Simulation summary

Crystal, Symmetry, Case, experimental value, Method, Volume [Å³ per atom]
InAl3P2As2, Pmm2, -0.8% uniaxial strain along [100], -, GGA-PBE, 23.4
ordered Ge0.25Si0.75O2, P2/m, +3% (001) biaxial strain, -, rigid-ion Morse (force field), 8.9
Zr6AlSb, C2/m, -2% (001) biaxial strain, -, GGA-PBEsol, 20.8
NaCl-type LaTe, -, -, volume = 32.91 Å³/atom (diffraction), GGA-PBE, 34.1